Calculated properties

At the PET-OMat-S (machine-learned potential) level, CaWO4 (space group I41/a) (-3% biaxial strain in the (001) plane) shows a volume of 13.1 Å³/atom. As measured, unstrained CaWO4 (I41/a) has a volume of 13.04 Å³/atom (298 K, diffraction).
According to r²SCAN, ordered Ga0.5In0.5As0.25Sb0.75 (space group #6) ((100) biaxial strain, ε∥ = -3%, ε⊥ = 0) has an energy relative to the unstrained cell of 23.21 meV/atom and a mean in-plane stress, positive in tension of -4.317 GPa.
According to PBE+D3(BJ), AlB5N6 (space group #187) (remark: doubtful) has a lattice constant c of 20.22 Å.
At the MACE-MPA-0 (machine-learned potential) level, fluorite CdF2 (space group Fm-3m) shows a shear modulus (Hill average) of 23.21 GPa, a Young's modulus (Hill average) of 63.96 GPa, an elastic constant C11 of 149.9 GPa, an elastic constant C12 of 55.99 GPa, an elastic constant C44 of 13.88 GPa and a Poisson's ratio (Hill average) of 0.378. In experiments on CdF2 (Fm-3m), the shear modulus is 32.62 GPa (fluorite, 295 K, Hill average of single-crystal constants, ultrasonic pulse), the C11 is 184 GPa (cubic), the C12 is 67 GPa (cubic), the C44 is 21.75 GPa and the Poisson's ratio is 0.36 (fluorite, 295 K, Hill average of single-crystal constants, ultrasonic pulse).